When ordered Mg₀.₂₅Hg₀.₂₅Zn₀.₅O (space group I-42m) is calculated with r²SCAN, the volume per atom is 13.1 Å³ per atom. We ran r2SCAN+rVV10 on BaIn₂Sb₄ (space group Pnma) and found that its volume per atom is 32.6 Å³ per atom. Measurements on Bi2O2(SeO3) (Aem2) find a volume of 15.91 Å³/atom (293 K, diffraction). When α-Bi2O2(SeO3) (space group Aem2) is calculated with r2SCAN+rVV10, the volume per atom is 15.7 Å³ per atom. When Fe₅Al₆ (space group I4/mmm) is calculated with r²SCAN, the volume per atom is 12.3 Å³ per atom.